compound  space group  system  method  remark  result  experiment
Ga2TeSe  P-6m2, No. 187  -  PBE+D3(BJ)  -  lowest ω_opt(Γ) (< 0 if imaginary) 18.34 cm⁻¹  -
HfSiO4  P-4m2  -  DFT (PBE)  -  formation energy from the elements -2.62 eV/atom  HfSiO4 (I41/amd): formation enthalpy -2050 kJ/mol (powder, 298 K, drop solution calorimetry)
YGaN2  R-3m  on the lattice of YInN2  HSE06@PBE  -  calculated lowest direct bandgap 1.975 eV  -
Ba2SrHf3O9  P-3m1, No. 164  -  MACE-MPA-0 (machine-learned potential)  -  lowest ω_opt(Γ) (< 0 if imaginary) -67.86 cm⁻¹  -
GaAlAs2  P3m1, No. 156  -  DFT-LDA  -  directionally averaged hole effective mass (harmonic mean) 0.165 m_0  -
LuNi5  P6/mmm, No. 191  -1.2% biaxial strain in the (11-20) plane  DFT (PBEsol)  -  lattice constant a 4.730 Å; c-axis length 3.851 Å; mass per unit volume 10.31 g/cm3; mean nearest-neighbour (NN) spacing 2.418 Å; shortest Ni–neighbor distance in the first coordination shell 2.353 Å; maximum first-shell bond length around nickel 2.405 Å  unstrained LuNi5 (P6/mmm): a = 4.832 Å
CaCdCl4  -  two-dimensional crystal, +1.5% uniaxial strain in its plane, at right angles to a shortest lattice vector  DFT (PBE)  -  lateral strain ε_lat (in-plane) -0.391 %  -
HfTa2NbC4  P2/m, No. 10  +4.5% shear strain between [010] and [001]  r2SCAN meta-GGA  doubtful: a label or description may not fit the structure that was computed  average DOS within approximately ±0.2 eV of the Fermi level 0.300 states/eV per atom; E_strained − E_unstrained 16.01 meV/atom; shear component of the stress tensor 9.903 GPa  -
CrFeNi2  Pmmm, No. 47  +1.6% biaxial strain in the (001) plane  DFT (PBE)  -  maximum first-shell bond length around nickel 2.564 Å; perpendicular strain ε_⊥ along the (001) normal -0.730 %  -
WSSe  P-6m2, No. 187  at 1 GPa  optB88-vdW  -  cell volume per atom 19.4 Å3/atom  -
pyrophanite (MnTiO3)  R-3  -4.5% biaxial strain in the (0001) plane, other dimensions held  HSE06 hybrid DFT  -  calculated lowest direct bandgap 2.528 eV; maximum local spin moment 4.397 μ_B  unstrained MnTiO3 (trigonal, R-3): ordered moment 4.55 μB (for Mn, 4.2 K)
Mg4ZnSe5  C2/m, No. 12  -  DFT (PBE)  -  directionally averaged hole effective mass (harmonic mean) 0.528 m_0; G_H 39.48 GPa; Hill Young's modulus E_H 97.88 GPa; Voigt-Reuss-Hill Poisson ratio ν_VRH 0.240; longitudinal wave velocity of the polycrystalline aggregate 5.064 km s⁻¹  -